Computed values

Calculations on hexagonal RbSnAs in P6₃mc with r2SCAN + spin-orbit coupling yield a r2SCAN gap with the coupling of 0.56 eV.
With r2SCAN + spin-orbit coupling, we obtain for C8H12ClN3O in P-1 a r2SCAN gap with the coupling of 3.85 eV.
Calculations on triclinic C₆H₈B₂O₄ in P1̄ with r2SCAN + spin-orbit coupling yield a r2SCAN gap with the coupling of 3.34 eV.
With r2SCAN + spin-orbit coupling, we obtain for schmitterite (uranyl tellurite) a r2SCAN gap with the coupling of 1.98 eV.
With r2SCAN + spin-orbit coupling, we obtain for trigonal Mg₄Sb₂O₉ in P3̄c1 a r2SCAN gap with the coupling of 3.74 eV.
With r2SCAN + spin-orbit coupling, we obtain for BaYAuSeS2 in Cmcm a r2SCAN gap with the coupling of 1.79 eV.
Calculations on C26H34N4 in P-1 with r2SCAN + spin-orbit coupling yield a r2SCAN gap with the coupling of 1.78 eV.
With r2SCAN + spin-orbit coupling, we obtain for monoclinic C₁₂H₁₆OSi in P2₁ a r2SCAN gap with the coupling of 2.97 eV.
With r2SCAN + spin-orbit coupling, we obtain for orthorhombic Cd₄Te₃S in Pmn2₁ a r2SCAN gap with the coupling of 1.07 eV.
With r2SCAN + spin-orbit coupling, we obtain for C18H10ClN3O3 in P-1 a r2SCAN gap with the coupling of 2.83 eV.
Calculations on monoclinic K₂HfBr₄Cl₂ in C2/m with r2SCAN + spin-orbit coupling yield a r2SCAN gap with the coupling of 3.55 eV.
With r2SCAN + spin-orbit coupling, we obtain for orthorhombic La₄O₄Se₃ in Amm2 a r2SCAN gap with the coupling of 1.81 eV. In experiments on it, the band gap is 1.89 eV (diffuse reflectance).
Calculations on C8H12Ag2FeN4O2S2 in P21/c with r2SCAN + spin-orbit coupling yield a r2SCAN gap with the coupling of 1.81 eV.
With r2SCAN + spin-orbit coupling, we obtain for orthorhombic Ag₂SiS₃ in Cmc2₁ a r2SCAN gap with the coupling of 1.68 eV.
Calculations on rhombohedral FrTlBr₂ in R3̄m with r2SCAN + spin-orbit coupling yield a r2SCAN gap with the coupling of 3.19 eV.
Calculations on CdO in P63/m with r2SCAN + spin-orbit coupling yield a r2SCAN gap with the coupling of 0.50 eV. When CdO (rock-salt, Fm-3m) is measured, the band gap is 0.8 eV (298 K, indirect).
Calculations on tetragonal Hf₂RuPdSb₂ in I4̄2d with r2SCAN + spin-orbit coupling yield a r2SCAN gap with the coupling of 0.91 eV.
Calculations on hexagonal BiTa₇O₁₉ in P6̄c2 with r2SCAN + spin-orbit coupling yield a r2SCAN gap with the coupling of 3.26 eV.
With r2SCAN + spin-orbit coupling, we obtain for rhombohedral BaPtH₆ in R3̄m a r2SCAN gap with the coupling of 3.14 eV.
With r2SCAN + spin-orbit coupling, we obtain for C10H2Ag4O8 in P21/c a r2SCAN gap with the coupling of 2.27 eV.
Calculations on tetragonal K₂ZnSnTe₄ in I4̄2m with r2SCAN + spin-orbit coupling yield a r2SCAN gap with the coupling of 0.75 eV.
With r2SCAN + spin-orbit coupling, we obtain for Cs2P3 in Fmmm a r2SCAN gap with the coupling of 1.05 eV.
Calculations on CsK2AlF6 in P21/c with r2SCAN + spin-orbit coupling yield a r2SCAN gap with the coupling of 7.05 eV.
With r2SCAN + spin-orbit coupling, we obtain for Ba3Si4As6 in P21/m a r2SCAN gap with the coupling of 0.60 eV.